Computed values

## Ba8Ca [I4/mmm], (110) face, 9.0 Å thick layer
HISS results
calculated band gap: 0.00 eV

## HgAl2Se2 [C2/m]
r2SCAN results
calculated band gap: 1.72 eV

## Ca2GaSi [Amm2], (110) face, 8.9 Å thick layer
MS-B86bl results
calculated band gap: 0.00 eV

## Hf2TaNbO8 [Cmm2], (100) face, 10.2 Å thick layer
HSE12s results
calculated band gap: 0.00 eV

## TiRuO3 [P21/m], (110) surface, 10.8 Å film
HSE06 results
calculated band gap: 1.89 eV

## SrMgZn3O5 [Cm]
PBEsol results
calculated band gap: 1.51 eV

## La2IrGe, (100) slab, around 11 Å in thickness, indices relative to the ordered structure's axes
HSE06 results
calculated band gap: 0.00 eV

## WMoIrAg [Pmma], (100) face, 8.9 Å thick layer
r2SCAN+SOC results
calculated band gap: 0.00 eV

## CdAl4P4S [Cm]
PBEsol results
calculated band gap: 1.60 eV

## Fe2AsPSe2 [P21]
mBJ results
calculated band gap: 0.65 eV

## Sr2Ag2In [C2/c], (100) face, 10.3 Å thick layer
MS-B86bl results
calculated band gap: 0.00 eV

## ScNiP [Pnma], (001) surface, 7.0 Å film
HSE06 results
calculated band gap: 0.00 eV

## 16H polytype of CdI2 [P63mc], sheet, 2 layers
rVV10 results
calculated band gap: 2.16 eV
observed: CdI2 (P-3m1): band gap 3.48 eV (an indirect gap, at 77 K, by optical absorption, on a single crystal)

## Cr2Rh5, (001) slab, t_film ≈ 10 Å, surface ∥ parent {11-23}_hex, Au replacing the outermost Rh
N12 results
remark: doubtful
calculated band gap: 0.00 eV

## HgN2 [C2/m], (010) face, 8.7 Å thick layer
HSE06 results
calculated band gap: 2.05 eV

## K2CaSn2S4 [C2/m], (100) face, 13.0 Å thick layer
HISS results
calculated band gap: 1.92 eV

## Ti2RuNiSb2 [I-42d], (110) face, 6.3 Å thick layer
HSE06 results
calculated band gap: 0.50 eV

## BiGaO3 [Pcca]
HISS results
calculated band gap: 3.75 eV

## Ti5Ge [Cmmm], (010) face, 12.7 Å thick layer
HSE06 results
calculated band gap: 0.00 eV

## NbV5Ni2 [P-4m2]
optB88-vdW results
calculated band gap: 0.00 eV

## WPt8 [I4/mmm]
HSE06 results
calculated band gap: 0.00 eV

## Zr2MnCu [P4/mmm]
BLYP results
calculated band gap: 0.00 eV

## ScPtO4 [P-1]
PBEsol results
calculated band gap: 0.00 eV

## PbSn2Se2Te [P3m1]
PBEsol results
calculated band gap: 0.30 eV

## BeZnTe2 [Cm]
mTASK results
calculated band gap: 2.93 eV

## CaMg2Ir [Cmcm], (001) face, 12.0 Å thick layer
HSE06 results
calculated band gap: 0.00 eV

## BiSbS3 [C2/m]
B3PW91 results
calculated band gap: 1.50 eV

## RhPt2Al4 [R-3m], (10-11) face, 10.8 Å thick layer
HSE12s results
calculated band gap: 0.00 eV

## Au2Ga2Sn [P63/mmc]
HISS results
calculated band gap: 0.00 eV

## ZrTi3Cu2Au6 [I4mm]
PBEsol+DMFT results
calculated band gap: 0.00 eV

## Pd7Au5 [C2/m]
GAM results
calculated band gap: 0.00 eV

## CsAuH3 [I4/mmm], (100) surface, 6.2 Å film
HSEsol results
calculated band gap: 4.35 eV